According to the Boltzmann equation for a metal (on r2SCAN's electron-phonon coupling, with PBEsol's spin-orbit correction), In4IrCa (space group Pmma) has a conduction-electron mean free path at 300 K calculated with r2SCAN plus any correction for spin-orbit interaction of 14.8 nm, a phonon-limited electrical resistivity at 300 K of 23.12 uOhm cm, a ρ(300 K) for 8 nm × 8 nm wire (r2SCAN, SOC-corrected where applicable) of 31.1 uOhm cm, a r2SCAN Drude scattering time τ of electrons at 300 K, including any SOC correction of 19.3 fs, a resistivity anisotropy ρ_max/ρ_min (r2SCAN, with any spin-orbit correction) of 2.78 and a lowest principal value of ρ_e-ph at 300 K from r2SCAN with any correction for spin-orbit interaction of 14.43 uOhm cm.
At the DFT (r2SCAN) level, the (112) facet of TiGe4O10 (space group P-1) shows a surface energy σ of 0.90 J/m^2.
According to DFT-PBEsol, Sc2ZrN3 (space group Immm) has an average volume per atom of 11.3 A^3/atom.
At the DFT (r2SCAN) level, the (001) facet of ZnCu2GeSeS3 (space group Cm) shows a surface energy σ of 0.46 J/m^2.
At the DFT (r2SCAN) level, the (331) surface of Co2ZnSi (space group Fm-3m) shows a surface energy σ of 2.04 J/m^2.
At the AMSET without the carriers' screening of phonons (r2SCAN's bands fitted to HSE06's, with spin-orbit coupling) level, BiLa3O7 (space group Cmcm) shows a Fröhlich scattering fraction for electrons in the impurity-free crystal at 900 K of 99 %, a ratio of the maximum n-type power factor along the best axis to the worst-axis power factor at the same carrier concentration (AMSET, 900 K) of 3.0, a maximum n-type power factor along the best axis at 900 K (AMSET) of 2.0 μW/(cm K²), an n-type electrical conductivity from AMSET at a carrier density of 10¹⁹ cm⁻³ and T = 900 K of 4 S/cm and an AMSET-calculated mobility at 900 K for an electron concentration of 10¹⁹ cm⁻³ of 3 cm2/V·s.
At the r2SCAN+U, with HSE06's ε∞ level, VGdO4 (space group I41/amd) shows a highest zone-centre vibrational frequency including the LO shift of 969 1/cm and a static birefringence Δn(0) of 0.739.
According to r2SCAN with the gap of HSE06, with independent particles, Sc2CaO4 (space group Pnma) has a film k at 193 nm of 0.21 and a n_film(193 nm) of 2.79.
At the DFT (r2SCAN) level, the (100) facet of Ag2BaSiS4 (space group I222) (remark: perhaps lowered by a distortion) shows a surface energy σ of 0.40 J/m^2.
According to Boltzmann equation in the hybrid HSE06, Cr5P4O16 (space group P-1) (temperature: 300) (remark: without scattering by spins) has an average lattice thermal conductivity at 300 K from the Boltzmann transport equation (HSE06) of 4.09 W/(m K), a smallest eigenvalue of κ_lat (HSE06, phonon BTE, T = 300 K) of 3.33 W/(m K) and an anisotropy factor κ_lat(max)/κ_lat(min) at T = 300 K from the BTE with the HSE06 hybrid functional of 1.41.
According to DFT (r2SCAN), Lu2GeO5 (space group C2/c) has a total magnetic moment per atom of 0.00 μ_B/atom.
According to Boltzmann equation in r2SCAN, with Ag's mass set to 23, AgAsO3 (space group R-3) (temperature: 300, mass of: Ag, mass: 23.0) has an average lattice thermal conductivity at 300 K (BTE, r2SCAN) with the atomic mass of one element changed of 5.06 W/(m K), a lattice thermal conductivity along the most conductive direction at 300 K (BTE, r2SCAN, atomic mass of one element changed) of 6.42 W/(m K), a r2SCAN BTE phonon thermal conductivity κ_ph in the direction of poorest heat conduction at 300 K, with one element assigned a different mass of 2.34 W/(m K), a ratio of maximum to minimum directional lattice thermal conductivity at 300 K from the Boltzmann transport equation with r2SCAN and an altered atomic mass for one element of 2.75, a mean phonon thermal conductivity of the isotopically pure crystal at 300 K from the Boltzmann transport equation in r2SCAN, with the mass of one element altered of 5.06 W/(m K) and a mean phonon Γ/ω at 300 K (r2SCAN BTE, atomic mass of one species altered) of 3.46 %.
At the G₀W₀@r2SCAN level, GaTi2Si3 (space group Amm2) shows a G0W0 electron lifetime at 2 eV of 9.8 fs, a mean free path for inelastic scattering of 2 eV electrons at the G0W0 level of 2.62 nm, a mean free path for inelastic scattering of 5 eV electrons at the G0W0 level of 0.9 nm, an inelastic lifetime τ of 2 eV holes in the G0W0 approximation of 9.0 fs and a hole λ_inel (2 eV, G₀W₀) of 4.6 nm.
At the DFT (r2SCAN) level, the (110) facet of Co4Fe3 (space group I4/mmm) shows a work function φ of 4.92 eV.
At the r2SCAN with the coupling to phonons level, In7Mg2 (space group P-31m) shows an electronic heat capacity coefficient calculated with r2SCAN, after any correction for spin-orbit interaction of 15.44 mJ/(mol K²).
At the DFT (r2SCAN) level, ZnTi2O (space group Cmcm) shows an average volume per atom of 12.5 A^3/atom.
According to DFT (r2SCAN), Cu5Ni2La5 (space group C2/m) has a formation enthalpy of -0.17 eV atom⁻¹.
At the DFT (r2SCAN) level, Ag2CeSi2 (space group I4/mmm) shows an average volume per atom of 19.3 A^3/atom. As measured, it has a volume of 19.19 Å³/atom (diffraction).
At the G₀W₀@HSE06 level, AgHg2GaTe4 (space group I-42m) (start: HSE06) shows a lowest direct QP gap from one-shot GW starting from HSE06 of 0.76 eV and a G0W0 offset of the lowest direct gap above the band gap (HSE06 starting point) of 0.00 eV.
At the DFT (r2SCAN) level, Y8C3O (space group R-3m) shows an electron–phonon coupling constant times mean square phonon energy (r2SCAN, including any spin–orbit correction) of 235 meV² and an Allen-Dynes logarithmic average frequency ω_ln (r2SCAN, any SOC correction included) of 21.3 meV.
According to DFT (r2SCAN), the (101) facet of GaZn2AgO4 (space group I-42m) has a surface energy σ of 0.91 J/m^2.
At the r2SCAN+rVV10 level, CuCeCsS3 (space group Cmcm) shows a modulus of rigidity (G) of 23 GPa and a modulus of elasticity in tension of 58 GPa.
At the HSE06+D3 level, Sn2CdMgP4 (space group I-4) shows a calculated E_g^dir of 1.92 eV, a ρ of 4.27 g cm⁻³ and an energy relative to competing phases of 10 meV atom⁻¹.
According to HSE06, of the electrons alone, at long wavelengths, BaSb2O6 (space group P-31m) has a birefringence Δn of 0.126 and an index of refraction (n) of 1.764.